{"formula": "HfNb3Pt8", "sg": "Immm, No. 71", "xc": "AM05", "calculated band-gap energy [eV]": 0.00}
{"formula": "Nb2CrMn3Co6", "sg": "C2/m, No. 12", "xc": "PET-OMat-S (machine-learned potential)", "atomic volume [Å3/atom]": 12.7}
{"formula": "Cu2CdSiS3Se", "sg": "Cm, No. 8", "xc": "MACE-MPA-0 (machine-learned potential)", "atomic volume [Å3/atom]": 20.5}
{"formula": "ZrO2", "sg": "Pbcn", "xc": "DFT (LDA)", "calculated lowest direct bandgap [eV]": 4.216, "measured": "ZrO2 (monoclinic, P21/c): smallest direct gap = 5.3 eV (electron energy loss spectroscopy)"}
{"formula": "LiScPdGe", "sg": "P-43m, No. 215", "xc": "EV93", "calculated band-gap energy [eV]": 0.00}
{"formula": "VSeS", "sg": "Pm", "case": "spins alternating (010) planes", "xc": "v2-sregTM", "magnetic moment [μB per atom]": 0.00}
{"formula": "gray antimony (Sb)", "case": "[11-20], [0001] shear strain component = +4.5%", "xc": "rev-vdW-DF2", "calculated band-gap energy [eV]": 0.00, "measured": "unstrained Sb (amorphous): band gap = 0.1 eV"}
{"formula": "CaPt4O8", "sg": "R-3m, No. 166", "xc": "DFT-PBEsol", "formation energy per atom [eV atom⁻¹]": -0.80}
{"formula": "BaAu2Si", "sg": "R3m, No. 160", "xc": "MACE-MPA-0 (machine-learned potential)", "atomic volume [Å3/atom]": 25.9}
{"formula": "W2S3Se", "sg": "R3m, No. 160", "case": "(0001) in-plane biaxial strain of -3.6%, no out-of-plane cell relaxation", "xc": "HSE06+D3(BJ)", "calculated lowest direct bandgap [eV]": 2.614}
{"formula": "W2Ta2C3", "sg": "C2/m, No. 12", "xc": "DFT (r2SCAN)", "Debye temperature from elastic wave velocities [K]": 488.1}
{"formula": "Co2AuCu2In", "sg": "P3m1", "case": "at 16 GPa", "xc": "WC", "magnetic moment [μB per atom]": 0.29}
{"formula": "TiBi2FeO6", "sg": "R-3, No. 148", "xc": "vdW-DF-C09", "average DOS within approximately ±0.2 eV of the Fermi level [states/eV per atom]": 0.389, "spin polarization near E_F [%]": -94.94, "largest local spin magnetic moment μ_spin [μB]": 3.561}
{"formula": "HfZrTi2V2Ru2", "sg": "P-4m2", "xc": "DFT (LDA)", "remark": "doubtful: it includes the strain energy of another functional's geometry", "formation energy per atom [eV atom⁻¹]": -0.21}
{"formula": "CeZnIn", "sg": "P6_3/mmc, No. 194", "case": "+0.75% (11-20) biaxial strain", "xc": "DFT (r2SCAN)", "remark": "doubtful: it relaxed to a cell whose proportions differ from the given one's by over 8%", "average DOS within approximately ±0.2 eV of the Fermi level [states/eV per atom]": 2.512, "spin polarization near E_F [%]": 82.35, "largest local spin magnetic moment μ_spin [μB]": 0.822, "E_strained − E_unstrained [meV per atom]": 0.714, "mean in-plane stress σ_∥ (positive = tensile) [GPa]": 0.906}
{"formula": "ScIrCo2", "sg": "P4/mmm, No. 123", "case": "using the ScIrRh2 cell parameters", "xc": "LAK", "average DOS within approximately ±0.2 eV of the Fermi level [states/eV per atom]": 0.518, "average band velocity magnitude at E_F [10⁵ m/s]": 3.827, "spin polarization near E_F [%]": -55.66, "largest local spin magnetic moment μ_spin [μB]": 2.014}